- w-BN in P63mc, +1.6% biaxial strain in the (11-20) plane: HSE06@PBE calculated smallest direct gap 9.728 eV; vs expt.: BN (hexagonal (h-BN), P63/mmc): smallest direct gap 6.45 eV (film, doped, 300 K, photocurrent excitation spectroscopy)
- zinc-blende CdTe in F-43m, +1.5% biaxial strain in the (001) plane, other dimensions held: B3PW91 calculated smallest direct gap 1.715 eV; vs expt.: unstrained CdTe (F-43m): band gap 1.49 eV (300 K)
- trigonal indium aluminum nitride In2AlN3 in P-3m1, trigonal, under +3% shear between [0001] and [11-20]: HSE06@PBE calculated smallest direct gap 2.258 eV
- NaCl-type calcium monoselenide, uniaxial strain ε = +3% along [001]: DFT (PBEsol) calculated smallest direct gap 2.808 eV; vs expt.: unstrained CaSe (NaCl type, Fm-3m): smallest direct gap 4.9 eV (single crystal, 2 K, direct gap at X point)
- YAlNAs in P3m1: hybrid DFT (HSE06) calculated smallest direct gap 3.042 eV
- KTaO3 in Pm-3m, -4.5% uniaxial strain along [001], other dimensions held: GW (G₀W₀@PBE) calculated smallest direct gap 3.966 eV; vs expt.: unstrained KTaO3 (Pm-3m): smallest direct gap 4.35 eV (single crystal, spectroscopic ellipsometry)
- hexagonal diamond Si in P63/mmc, +1% biaxial strain in the (0001) plane: DFT (r2SCAN) calculated smallest direct gap 1.194 eV; vs expt.: unstrained Si (Fd-3m): smallest direct gap 3.4 eV (300 K)
- rock-salt strontium monosulfide in Fm-3m, cubic, P = 3 GPa: DFT (PBE) calculated smallest direct gap 2.786 eV; vs expt.: SrS (NaCl structure, Fm-3m) at ambient pressure: smallest direct gap 4.83 eV (2 K, at X)